compound  space group  system  functional  remark  conduction-band effective mass [m_0]  measured
MgZn2O3  Imm2  -  PBE  -  0.23  -
In3GaSe3S  -  sheet  PBEsol  -  0.18  -
lithium hexafluoroarsenate(V)  R-3, No. 148  lattice fixed to that of LiPF6  PBE+D3  -  1.28  -
Tl2TeCl6  Fm-3m, No. 225  uniaxial strain ε = +1% along [001]  GLLB-SC  -  0.51  -
SnSi4C5  P3m1  -  PBE+D3(BJ)  -  0.40  -
Ag2TaSbO6  R-3  +1.8% shear strain between [1-100] and [0001]  PBE  -  0.29  -
RbPbI2Br  Pmmm, No. 47  at 2 gigapascals  SCAN  doubtful  0.22  -
hexagonal delafossite copper scandium oxide  -  -1% equibiaxial strain in (0001)  PBEsol  -  1.03  -
InGa2AlO6  R3, No. 146  uniaxial strain ∥ [1-100]: -2.25%, transverse dimensions constant  PBE+D3(BJ)  -  0.27  -
Li2AgCl3  Immm, No. 71  +2.4% equibiaxial strain in (100)  PBEsol  -  0.43  -
ordered Ge0.125Si0.875C  P3m1, No. 156  uniaxial strain ε = +1.5% along [0001]  GFN1-xTB (tight binding)  -  0.60  -
4H-SiC  P63mc  -  PBE  -  0.35  electron mass 0.4 m_e (4H, per valley with 3 valleys, used for Richardson constant on (0001))
Li2TaVO6  R3  +1% uniaxial strain along [0001]  optB88-vdW  doubtful  2.60  -
ordered MoSe1.5Te0.5  P3m1, No. 156  -1.2% equibiaxial strain in (0001)  PBE+D2  -  0.48  -
M'-yttrium orthotantalate  P2/c, No. 13  under biaxial strain of +2% in the (010) plane, other dimensions fixed  LDA  doubtful: the result may have an error that comes from the set-up or the analysis  1.86  -
YScGaN3  P3m1, No. 156  -  revPBE  -  0.38  -
Li2TaNbO6  Amm2  +1.5% biaxial strain in the (100) plane  PBE  doubtful  2.79  -
Zr2S3Se  -  sheet, -0.8% biaxial strain in its plane  PBEsol  doubtful  1.02  -
ordered Ga0.5Al0.5N  P3m1, No. 156  -  PBEsol  -  0.27  -
YAP (yttrium monoaluminate)  -  uniaxial strain ∥ [001]: +2%, transverse dimensions constant  PBEsol  doubtful  1.43  -
ordered W0.25Mo0.75Te2  Pmm2, No. 25  -  LDA  doubtful  0.49  -
PbSiC2  P3m1, No. 156  -  LDA  -  0.32  -
Ge2SiN4  Cc, No. 9  at 16 gigapascals  PBE  -  0.40  -
ordered Ti0.5Zr0.5S2  P3m1, No. 156  uniaxial strain ∥ [11-20]: +1.5%, transverse dimensions constant  WC  doubtful: the gap is so narrow that the bands may be inverted  1.00  -
Mg2CdZn5Se8  R3m, No. 160  -1% equibiaxial strain in (0001)  PBEsol  -  0.11  -
LiAgCl2  R3m  -  PBEsol  -  0.39  -
ZrTiN2O  Cm  at 5 GPa  PBEsol  -  1.14  -
hexagonal zinc(II) sulfide  -  -  PBEsol+D3(BJ)  -  0.18  electron mass 0.28 m_e (experimental value quoted from Madelung's 1992 compilation)
PbHgS2  P3m1, No. 156  -  optB88-vdW  -  0.24  -
MnZrO3  R3c, No. 161  -  PBE  doubtful  1.97  -
In2ScN3  Cmc2_1, No. 36  -  PBEsol  -  0.36  -
CdBe4S5  R3m  -  BLYP  -  0.62  -